First-principles data

| formula | space group | system | observed | theory | remark | result |
|---|---|---|---|---|---|---|
| AsB₇N₆ | I4̄m2 | - | - | SevenNet-l3i5 (machine-learned potential) | doubtful: it relaxed to a cell whose proportions differ from the given one's by over 8%; without LO-TO splitting | highest optical phonon frequency at Γ 1102 cm⁻¹ |
| CrRu3Si4 | R3 | - | - | PBE | - | average DOS within approximately ±0.2 eV of the Fermi level 0.498 states/eV per atom; spin polarization near E_F -21.09 %; max. atomic spin moment m_s 1.362 Bohr magnetons |
| AlGaP₂ | P3m1 | at 1.5 GPa | - | PBE | - | lowest zone-centre optic mode frequency (negative when imaginary) 90.74 cm⁻¹ |
| AlBa₂PSe₆ | P4/mmm | - | - | PBE | - | calculated band gap E_g 0.00 eV |
| Sc2GeSiO7 | Cm | - | - | rigid-ion Morse (force field) | - | volume 12.1 Å³ per atom |
| Zr2NSe | P4/mmm | - | - | PBE | - | volume 16.6 Å³ per atom |
| BiNaO₆Sn₂ | P4mm | at 1.5 GPa | - | GLLB-SC | doubtful | m_h* (harmonic average over directions) 2.518 mₑ |
| Zn4SSe2Te | P3m1 | - | - | PBE | - | volume 24.2 Å³ per atom |
| gold(I) chloride (AuCl) | P4₂/ncm | - | - | PBE+D3(BJ) | - | m_h* (harmonic average over directions) 0.744 mₑ |
| Ir₅Sn₇ | I4mm | -1.5% uniaxial strain along [001] | - | PBE | doubtful | average DOS within approximately ±0.4 eV of the Fermi level 0.370 states/eV per atom |
| B₂NP | P6̄m2 | at 1 GPa | - | GFN1-xTB (tight binding) | without LO-TO splitting | highest optical phonon frequency at Γ 1369 cm⁻¹ |
| GeSiO4 | P63 | at 12 GPa | - | PBEsol | - | m_h* (harmonic average over directions) 1.874 mₑ |
| N₂NbTa | P3̄m1 | - | - | PBEsol | without LO-TO splitting | highest optical phonon frequency at Γ 565 cm⁻¹ |
| WC-type vanadium nitride | P6̄m2 | - | VN (Fm-3m): volume 8.82 Å³/atom (293 K, diffraction) | SevenNet-l3i5 (machine-learned potential) | - | volume 8.6 Å³ per atom |
| CaHf₂O₆Pb | I4̄2m | - | - | r2SCAN | - | cell parameter a 5.673 Å; c-axis lattice parameter 8.259 Å; theoretical density 8.749 g/cc; average nearest-neighbor distance 2.165 Å |
| O₈SiTi₃ | P2/m | - | - | PBE | - | m_h* (harmonic average over directions) 2.045 mₑ |
| Co2SiGe | Pmc21 | - | - | PBE | - | average DOS within approximately ±0.2 eV of the Fermi level 0.695 states/eV per atom |
| low quartz (silica) | - | - | SiO2 (P42/mnm): optical gap 8.75 eV (single crystal, 290 K, optical absorption threshold) | r2SCAN+rVV10 | - | calculated minimum direct band gap 6.505 eV |
| SSe₅Zr₃ | P3m1 | - | - | PBE | doubtful: it includes the strain energy of another functional's geometry | formation energy from the elements -1.39 eV/atom |
| FeZnSSe | Cm | +2.4% biaxial strain in the (001) plane, other dimensions held | - | vdW-DF-cx | - | max. atomic spin moment m_s 3.275 Bohr magnetons |
| manganese nickel nitride (Mn₃NiN) | Pm3̄m | - | - | PBEsol | - | net magnetic moment μ 1.42 μ_B/atom |
| ferroelectric LiTaO3 | R3c | +1.6% uniaxial strain along [0001] | unstrained LiTaO3 (R3c): volume 10.56 Å³/atom (diffraction) | PBE | - | volume 10.9 Å³ per atom |
| lithium lanthanum tungstate (LiLaW₂O₈) | I4̄ | - | - | PBEsol | - | cell parameter a 5.297 Å; c-axis lattice parameter 11.26 Å; theoretical density 6.745 g/cc; average nearest-neighbor distance 1.907 Å |
| HgLiSi₁₂ | P6/mmm | - | - | PBEsol | doubtful: it relaxed to a cell whose proportions differ from the given one's by over 8% | volume 24.8 Å³ per atom |
| Li₇NbO₆ | R3 | - | - | PBE | - | calculated minimum direct band gap 4.092 eV |
| platinum disulfide (PtS₂) | P3̄m1 | - | - | optB88-vdW | doubtful: it relaxed to a cell whose proportions differ from the given one's by over 8% | elastic stiffness coefficient c33 29.81 GPa; elastic stiffness coefficient c44 24.82 GPa |
| Zr2SSe3 | - | sheet, on the lattice of Mo2SSe3 | - | r2SCAN | - | calculated band gap E_g 0.00 eV |
| AuGaBi2 | P3m1 | - | - | PET-OMat-S (machine-learned potential) | - | G_Hill 3.34 GPa; E_VRH 9.73 GPa; elastic stiffness coefficient c11 39.84 GPa; elastic stiffness coefficient c12 32.77 GPa; elastic stiffness coefficient c13 32.84 GPa; elastic stiffness coefficient c33 69.98 GPa |
| zinc tin nitride (ZnSnN₂) | P6̄m2 | - | - | vdW-DF | - | formation energy from the elements 0.61 eV/atom |
| CoFe₂Ni | P4/mmm | - | - | LDA | - | average DOS within approximately ±0.2 eV of the Fermi level 1.345 states/eV per atom; spin polarization near E_F -77.21 %; max. atomic spin moment m_s 2.643 Bohr magnetons |
| CdGa₄O₈Zn | C2/m | -0.5% biaxial strain in the (001) plane | - | PBE | - | ΔE vs. the undeformed cell 0.615 meV atom⁻¹; half-trace of the in-plane stress tensor (compression negative) -1.509 GPa |
| IrAg | Cmmm | - | - | r2SCAN | - | formation energy from the elements 0.40 eV/atom |